In experiments on RbICl2 (Pnma), the formation enthalpy is -491.3 kJ/mol (powder, reaction calorimetry with aqueous silver nitrate). With SCAN+rVV10, we obtain for RbICl2 (P63/mmc) (remark: doubtful: it includes the strain energy of another functional's geometry) a ΔE_f of -1.35 eV/atom.
With LAK, we obtain for Mg2Ni3PdAl2 (I4mm) (remark: doubtful: it includes the strain energy of another functional's geometry) a ΔE_f of -0.44 eV/atom.
With SCAN, we obtain for Ga2SbTe4 (I4/m) (remark: doubtful: it includes the strain energy of another functional's geometry) a ΔE_f of -0.12 eV/atom.
Experiment gives GaPO4 (trigonal, P3121) a formation enthalpy of -1413 kJ/mol, or -2.441 eV/atom. Calculations on GaPO4 (F-43m) with PBEsol yield a ΔE_f of -2.10 eV/atom.